Calculated properties

SnZnSSe (P3m1), +2% biaxial strain in the (0001) plane; GW (G0W0 from PBEsol); calculated band gap 1.25 eV
c-Hf₃N₄, +3% biaxial strain in the (110) plane, other dimensions held; DD-r2SCANH+SOC; calculated band gap 1.95 eV [expt.: unstrained Hf3N4 (I-43d): band gap = 1.8 eV (at an unstated temperature, by x-ray absorption and emission)]
CoAg2AuIn2 (P-4m2), on the lattice of CoPd2AuIn2; DFT-HSE06; calculated band gap 0.00 eV
MnRhNiGa (Pmmm); AM05; calculated band gap 0.00 eV